TaNb5Mo6 in C2/m, Ti substituting for Nb (site 3 of 3), 1 in 10 by DFT-r2SCAN → a 7.873 Å, b-axis length 13.62 Å, cell length c 4.544 Å, average nearest-neighbor distance at the 8-coordinate dopant site 2.786 Å, volume change per atom -0.502 %
tetragonal BrCl<sub>5</sub>Cs<sub>2</sub>Os in I4mm, tetragonal, I<sub>Br</sub> center, sublattice concentration 1/4 by r2SCAN-L (remark: doubtful: the cells may differ in a second way, such as a distortion that only some of them made, so their differences needn't come from the stated change) → mean density of states in a window of roughly ±0.4 eV centred on E<sub>F</sub> 0.384 states/eV per atom, spin polarization near the Fermi level -94.56 %
rhombohedral AuNSr<sub>2</sub>(11-20) surface in R3m, rhombohedral, 7.6-Å-thick slab by DFT (LDA) (remark: doubtful: it includes the strain energy of another functional's geometry) → surface energy σ 0.63 J m⁻²
tetragonal Ag<sub>5</sub>Au<sub>3</sub> in I-4m2, tetragonal by DFT-r2SCAN → a 4.118 Å, cell length c 16.36 Å, ρ<sub>calc</sub> 13.53 g/cm3, mean distance to the closest neighbouring atom 2.896 Å, shortest interatomic contact 2.891 Å
D019 Ir<sub>3</sub>W(10-11) surface in P6<sub>3</sub>/mmc, hexagonal, 16.1-Å-thick slab by DFT (LDA) → mean density of states in a window of roughly ±0.2 eV centred on E<sub>F</sub> 0.740 states/eV per atom
SnGe2STe2 in Pm by DFT-PBEsol → calculated widest band gap in the vicinity of the Fermi level 0.469 eV, calculated energy separation between the highest filled and lowest empty states 0.469 eV
AuCuSi in F-43m, (110) surface, 10.1 Å film by SevenNet-0 (machine-learned potential) → surface energy σ 0.62 J m⁻²
WRh3 in P63/mmc by DFT-PBEsol → mean density of states in a window of roughly ±0.4 eV centred on E<sub>F</sub> 0.698 states/eV per atom
trigonal Cu<sub>2</sub>Rh in P-3m1, trigonal by HSE12s → calculated band gap 0.00 eV
K2HOBr in P21/m by DFT-PBEsol → calculated band gap 3.62 eV
SrMnSi, (100) film, about 10 Å thick (on the ordered crystal's own axes), with La for the outermost Sr by DFT-r2SCAN → mean density of states in a window of roughly ±0.2 eV centred on E<sub>F</sub> 0.559 states/eV per atom, spin polarization near the Fermi level -38.39 %, max. atomic spin moment m<sub>s</sub> 2.521 μ_B
tetragonal CaHI in P4/nmm, tetragonal by PET-OMat-S+D3(BJ) (machine-learned potential) → cell volume per atom 22.5 Å³/atom; vs experiment: volume = 24.70 Å³/atom (diffraction)
hexagonal LiO in P63/mmc, Fe substituting for Li (site 1 of 2), 1 in 36 by r2SCAN+rVV10 → ΔE<sub>sub</sub> 3.01 eV
tetragonal MoNiP<sub>2</sub>Sr in I-4m2, tetragonal, neutral C<sub>i</sub> center, 25-atom supercell, elemental reference states by TM (remark: doubtful: it includes the strain energy of another functional's geometry) → energy of formation 1.11 eV
Fe5Ir in P4/mmm by HISS → calculated band gap 0.00 eV
orthorhombic BiIn<sub>2</sub>S<sub>4</sub> in Imma, orthorhombic by DFT-PBEsol → cell volume per atom 25.5 Å³/atom